AuCr₂GaO₄ (C2/m, monoclinic), +2% biaxial strain parallel to (001) / SevenNet-0 (machine-learned potential) (remark: not the ground state) / volume: 12.3 Å³/atom
Fe₆Ge₆Zr (P6/mmm, hexagonal), FM ordering / DFT (PBE) / density of states within about 0.4 eV of the Fermi level: 0.859 states/eV per atom / spin polarisation near the Fermi level: -20.12 % / largest spin moment on one atom: 1.934 μB; vs measured: Fe6Ge6Zr (P6/mmm): ordered moment = 1.96 μB (for Fe, 2 K, powder neutron diffraction)
Cu3Se2Te (P3m1) / RPBE (remark: doubtful: it includes the strain energy of another functional's geometry) / formation energy: 0.06 eV/atom
B₂CaGdNi₈ (P6/mmm, hexagonal) / PBE+U / lattice constant a: 5.013 Å / lattice constant c: 6.923 Å